## Ca1 Cu2 S1 Se1 (C2/m, monoclinic)
r²SCAN+rVV10 results
average electron effective mass: 0.19 m_e

## S1 Sc1 Te3 Tl2 Y1 (Pm, monoclinic)
r²SCAN results
remark: without LO-TO splitting
ω_max(Γ): 248 cm^-1

## Hf1 Nb1 O6 W1 (P312, trigonal), lattice parameters set to WHfTiO₆ values
PET-OMat-S (machine-learned potential) results
remark: without LO-TO splitting
ω_max(Γ): 694 cm^-1

## rock-salt PbSe (Fm3̄m, cubic)
r²SCAN results
V/N: 29.5 Å³/atom
lab value: volume 28.71 Å³/atom (diffraction)

## Nb2 Ni1 Si2 (Immm, orthorhombic)
r²SCAN results
DOS within ~0.2 eV of E_F: 0.263 states/eV per atom

## Cu2ZnHfS2Te2 (Fmm2), at 4 GPa
r²SCAN+SOC results
calculated smallest valence-to-conduction band gap at the same k-point: 0.905 eV

## Al4 Ga1 In1 Pd4 (C2/m, monoclinic), external pressure of 3 GPa
optB88-vdW results
calculated VBM–CBM gap: 0.00 eV

## Ag1 Br4 Co1 Cu1 (I4̄, tetragonal)
r²SCAN results
remark: without LO-TO splitting
ω_max(Γ): 233 cm^-1

## Ca1 Fe2 I6 (C2/m, monoclinic)
rVV10 results
highest spin moment of any atom: 3.455 μ_B

## Al3 Ca3 Co1 Cu2 Sr3 (Cm, monoclinic)
r²SCAN results
V/N: 30.9 Å³/atom

## As1 In1 O1 Zn1 (R3̄m, rhombohedral)
HSE results
DOS within ~0.2 eV of E_F: 0.151 states/eV per atom

## 2H-CrS₂, under +1.8% shear between [112̄0] and [0001]
PET-MAD-S 1.6+D3(BJ) (machine-learned potential) results
remark: without LO-TO splitting
ω_max(Γ): 507 cm^-1